BaBr2Cl4 (I422) by r2SCAN meta-GGA → crystal density 3.19 g/cm³, decomposition energy ΔE$_d$ (compound minus competing phases) 97 meV atom⁻¹, cohesive energy of the solid 2.63 eV per atom
ThSbSe (Immm) by r2SCAN meta-GGA → crystal density 8.12 g/cm³, cohesive energy of the solid 5.14 eV per atom, DOS at E$_F$ 0.106 per eV per atom
NaMgP (#62) by r2SCAN meta-GGA → ΔH$_f$ -0.76 eV per atom
ThCu$_2$P$_2$ (#164), temperature: 300 by r2SCAN meta-GGA → κ$_L$ along the highest-κ direction at 300 K (r2SCAN, BTE) 10.63 W/mK, lattice thermal conductivity along the least conductive direction at 300 K (r2SCAN) 5.36 W/mK, maximum-to-minimum directional phonon thermal conductivity ratio at 300 K from the r²SCAN functional 2.0, r2SCAN-BTE orientationally averaged lattice thermal conductivity at 300 K in the isotopically pure limit 8.99 W/mK, mean relative phonon linewidth at 300 K (r2SCAN) 0.9 %, fractional contribution of intermode tunnelling to κ$_{ph}$ at T = 300 K from the phonon Boltzmann equation in r2SCAN 1 %
Li2CaF4 (I4/mmm) by r2SCAN meta-GGA → computed VBM–CBM gap 7.68 eV
Hg$_3$SiTe$_2$F$_6$ (#164) by the Bethe-Salpeter equation (on r2SCAN's bands) → first bright exciton's total oscillator strength 10.92 per nm³, E(S$_1$) − E(T$_1$) 423.1 meV, BSE-calculated electron–hole binding energy of the lowest-lying spin-singlet exciton 0.372 eV, splitting between the lowest singlet and the lowest bright exciton 0.000 meV
CaB$_2$O$_4$(I) by r2SCAN meta-GGA → crystal density 2.71 g/cm³, decomposition energy ΔE$_d$ (compound minus competing phases) 22 meV atom⁻¹, cohesive energy of the solid 6.60 eV per atom [lab value: density 2.7 g/cm³ (orthorhombic)]
K$_5$CuAs$_2$ (#194) by an independent-particle absorption spectrum (r2SCAN+rVV10, shifted to HSE06's gap) → theoretical maximum solar cell efficiency for a film 50 nm thick 8.9 %, birefringence value (Δn) at λ = 589 nm 1.161, index of refraction n for 589 nm light 3.13, computed absorption onset offset E$_{onset}$ − E$_g$ 0.65 eV
Ba4Sb5Br2 (I4/mmm) by r2SCAN+rVV10 → crystal density 5.69 g/cm³, decomposition energy ΔE$_d$ (compound minus competing phases) 69 meV atom⁻¹, cohesive energy of the solid 3.72 eV per atom, DOS at E$_F$ 0.46 per eV per atom
RhPdPbSb (#156) by PBEsol with the coupling to phonons → Sommerfeld coefficient 6.97 mJ/(mol K²)
ZnCN$_2$ (#122) by HSE06 hybrid DFT → computed VBM–CBM gap 4.94 eV [lab value: band gap 4.32 eV (indirect gap)]
Pb$_3$(BO$_3$)$_2$ (#167) by HSE06 hybrid DFT → computed VBM–CBM gap 4.02 eV
Rh$_2$S$_3$ (#167), temperature: 300 by Boltzmann equation in PET-MAD, on a structure that the potential relaxed and DFT didn't → Tr(κ$_L$)/3 at 300 K (BTE, ML interatomic potential) 22.65 W/mK, BTE-calculated κ$_{latt}$ in the direction of easiest heat flow at 300 K (ML interatomic potential) 23.22 W/mK, lowest principal lattice thermal conductivity (LTC) at 300 K from a phonon BTE calculation with a machine learning potential (MLP) 21.52 W/mK, ratio of κ$_L$ along the most conductive direction to that along the least conductive at 300 K (Boltzmann transport, ML interatomic potential) 1.08, average isotopically pure lattice thermal conductivity at 300 K (BTE, machine-learning potential) 22.78 W/mK, mean relative phonon linewidth at 300 K (BTE, machine-learning potential) 0.5 %
chalcopyrite BeCN$_2$ by r2SCAN meta-GGA → crystal density 3.34 g/cm³, cohesive energy of the solid 5.71 eV per atom
HgNbO$_3$ (#14) by r2SCAN with independent particles and HSE06's gap, at long wavelengths → Δn(ω→0) in the IPA 0.236, zero-frequency IPA refractive index n(0) 2.39
K$_2$Hf(BO$_3$)$_2$ (#147) by HSE06 hybrid DFT → computed VBM–CBM gap 5.94 eV
ZrSiTe (#129) by r2SCAN meta-GGA → phonon-limited resistivity at 300 K along the most conductive direction (r2SCAN) 13.15 μΩ cm, ratio of the largest to the smallest principal resistivity calculated with r2SCAN 12.61, Ziman resistivity ρ$_e$-ph at T = 77 K (r²SCAN) 2.03 μΩ cm, r2SCAN phonon-limited TCR at 300 K 0.394 % per K, Drude mean free time of electrons at 300 K from the r2SCAN functional 21.1 fs, unscreened plasma frequency ω$_p$ from the r²SCAN functional 3.50 eV
TaNiPt$_2$ (#4) by r2SCAN meta-GGA → magnetic moment 0.00 μB per atom
Ba$_2$UO$_2$Br$_2$F$_4$ (#12) by an independent-particle absorption spectrum (r2SCAN, shifted to HSE06's gap) (remark: by direct transitions alone, 1.36 eV above the indirect gap) → photon energy at which the absorption coefficient reaches 1 μm⁻¹ 3.35 eV
Li$_5$InB$_4$ (#10) by linear response in PBEsol → electron-phonon coupling strength 0.48
Li$_3$Tl$_7$ (#186) by a learned potential, Reuss's bound at 300 K, on a structure that the potential relaxed and DFT didn't → Reuss bulk modulus at 300 K from a machine-learning interatomic potential 29.9 GPa
Ca$_2$PdH$_5$ (#107) by r2SCAN+rVV10, from the Fermi surface → average plasma frequency 3.10 eV
Ac$_2$Se (#129) by DFT (PBE) → magnetic moment 0.00 μB per atom
KNaCl$_2$ (#74) by r2SCAN, of the electrons alone, at long wavelengths → refraction index 1.525, refractive index anisotropy (Δn) 0.003
SbSe$_2$ (#164) by isotropic Eliashberg theory in PBEsol → isotropic Migdal–Eliashberg critical temperature 6.2 K
BiBr$_2$Cl (#12) by r2SCAN+D4 → exfoliation energy 8.0 meV Å⁻²
GeB$_2$O$_3$(OH)$_2$ (#8) by r2SCAN, static, by perturbation theory → static powder d$_{eff}$ 1.34 pm/V, max. static d$_{eff}$ (all polarizations parallel) 2.53 pm/V
CuCdSeI (#164) by r2SCAN+D4 → volume 27.9 Å3/atom
CuS2 (Pnnm) by r2SCAN+rVV10 → volume 16.1 Å3/atom [lab value: CuS2 (P21): volume 15.46 Å³/atom (293 K, diffraction)]
YHSe (P-6m2) by HSE06 hybrid DFT → volume 16.5 Å3/atom
KLi$_6$I$_7$ (#36) by r2SCAN meta-GGA → ε$_∞$ 2.94
Zn$_2$GeMo$_2$O$_8$ (#185) by r2SCAN meta-GGA → ΔH$_f$ -1.92 eV per atom